DFT results

We ran DFT-PBEsol on Ni3P2 (P-4m2) (+3% uniaxial strain along [100], other dimensions held) and found that its average DOS within approximately ±0.2 eV of the Fermi level is 0.754 states/eV per atom, its energy difference ΔE with respect to the unstrained lattice is 7.038 meV/atom and its uniaxial tensile stress (negative in compression) is 6.005 GPa.
We ran PET-OMat-S (machine-learned potential) on Pt4Pd2Ge3 (Amm2, orthorhombic) (+2% uniaxial strain along [010]) and found that its energy difference ΔE with respect to the unstrained lattice is 1.830 meV/atom and its uniaxial tensile stress (negative in compression) is 1.823 GPa.
We ran rev-vdW-DF2 on AgCuSi4N6 (P-6m2, hexagonal) and found that its volume is 10.9 Å3/atom.
When Cd3Sn2Se3Te2 (R3m, rhombohedral) is calculated with PET-OMat-S (machine-learned potential) (remark: without LO-TO splitting), the ω_max(Γ) is 161 cm^-1.
We ran DFT-HSE06 on NbMo2Pt2Al6 (Cm) (remark: doubtful: this method may have relaxed the cell to another structure than the given one) and found that its formation energy per atom is -0.44 eV atom⁻¹.
We ran DFT-r2SCAN on Cd4STe3 (R3m) and found that its formation energy per atom is -0.58 eV atom⁻¹.
When Ti2Si2O7 (C2/m, monoclinic) (+0.75% uniaxial strain along [010]) is calculated with MACE-MPA-0 (machine-learned potential), the energy difference ΔE with respect to the unstrained lattice is 0.197 meV/atom and the uniaxial tensile stress (negative in compression) is 0.784 GPa.
When Ga4In3Sb4As3 (R3m, rhombohedral) (+3.6% biaxial strain in the (0001) plane) is calculated with SG4, the energy difference ΔE with respect to the unstrained lattice is 21.90 meV/atom and the ⟨σ∥⟩ (tension positive) is 3.281 GPa.
We ran WC on MoAg (Pm-3m) and found that its calculated energy band gap is 0.00 eV.
When Ag2BaAs2 (I4/mmm, tetragonal) (at 1 GPa) is calculated with SevenNet-l3i5 (machine-learned potential), the volume is 23.8 Å3/atom. As measured, Ag2BaAs2 (I4/mmm) at ambient pressure has a volume of 23.02 Å³/atom (295 K, diffraction).
We ran PET-OMat-S (machine-learned potential) on FePd2Co2 (I4mm, tetragonal) and found that its formation energy per atom is -0.02 eV atom⁻¹.
When Ag6TaMg (P4/mmm, tetragonal) is calculated with DFT-PBEsol, the volume is 17.1 Å3/atom.
When Sc5SiTe4 (I4/m) is calculated with r²SCAN+D3(BJ)-ATM+SOC (remark: doubtful: it includes the strain energy of another functional's geometry), the formation energy per atom is -1.28 eV atom⁻¹.
We ran DFT-PBEsol on Pd5YCdAsP (P4mm, tetragonal) and found that its calculated energy band gap is 0.00 eV.
We ran DFT-PBEsol on Al4FeMn3 (P4/mmm, tetragonal) (-4.5% uniaxial strain along [001], other dimensions held) and found that its energy difference ΔE with respect to the unstrained lattice is 17.39 meV/atom and its uniaxial tensile stress (negative in compression) is -10.13 GPa.
When Ti2HfN3 (C2/m, monoclinic) (+0.5% biaxial strain in the (010) plane) is calculated with DFT-r2SCAN, the average DOS within approximately ±0.4 eV of the Fermi level is 0.387 states/eV per atom, the energy difference ΔE with respect to the unstrained lattice is 0.892 meV/atom and the ⟨σ∥⟩ (tension positive) is 3.023 GPa.